First-principles data

formula  symmetry  system  functional  formation energy [eV atom⁻¹]  lab value
CaAu  Pm-3m  -  GGA-PBEsol  -0.75  -
LaBi3S6  P2_1/m  -  r2SCAN+rVV10  -0.98  -
Cs2AlBS4  P-1  -  r²SCAN  -1.23  -
KPtSi  P4/nmm  -  r²SCAN  -0.50  -
LaGa2  P6/mmm  -  GGA-PBE  -0.70  formation enthalpy -207.6 kJ/mol (298 K, direct synthesis calorimetry)
Ti3In  Pm-3m  no spin  r²SCAN  -0.16  -
Li2PoO3  C2/m  -  r²SCAN  -1.50  -
La4N3  Pm-3m  -  r²SCAN  -1.28  -
Rb2ThBr6  P2_1/c  -  r2SCAN+rVV10  -2.02  -
Na2Ba2Po2O  I4/mmm  -  r2SCAN+rVV10  -1.76  -
LiMgBO3  C2/c  -  r²SCAN  -2.71  -
CaHfH4  R-3m  -  r²SCAN  -0.58  -
LaReSi  P4/nmm  -  r²SCAN  -0.44  -
CaY2C6  C2/m  -  GGA-PBEsol  -0.13  -
Sr2Nb2O5  P4/mmm  -  r²SCAN  -2.77  -
SrPt2Cd3  P6/mmm  no spin  r²SCAN  -0.58  -
Tl6Si2O7  R-3  -  r²SCAN  -1.66  -
ZnScGaO4  R3m  -  HSE  -2.47  -
AuCl  P4_2/ncm  -  r2SCAN+rVV10  -0.30  AuCl (I41/amd): formation enthalpy -35.2 kJ/mol (298 K)
wurtzite MnO  -  -  r2SCAN+U  -1.97  MnO (manganosite, Fm-3m): formation enthalpy -92 kcal/mol, or -1.99 eV/atom (298 K)
In3AsSe3  Pmm2  -  r2SCANh  -0.63  -
SnTe  Pm-3m  -  r²SCAN  0.05  SnTe (Fm-3m): formation enthalpy -60.67 kJ/mol (298 K, mass spectrometry of the vapour)
SmHfN2Cl  P3m1  -  r²SCAN  -2.02  -
Na2MoO3S  P21/m  -  r2SCAN+rVV10  -1.90  -